CePd2Ge2 (I4/mmm): calculated and measured properties

### Lattice constant a
| source | value | notes |
|---|---|---|
| DFT (PBEsol) | 4.239 Å | calculated |
| measured | 4.369 Å | CeAl2Ga2 type |

### Lattice constant c
| source | value | notes |
|---|---|---|
| DFT (PBEsol) | 10.15 Å | calculated |
| measured | 10.051 Å | ThCr2Si2-type tetragonal, powder XRD |
| measured | 10.055 Å | CeAl2Ga2 type |
| measured | 10.042 Å | ThCr2Si2-type tetragonal, x-ray powder diffraction |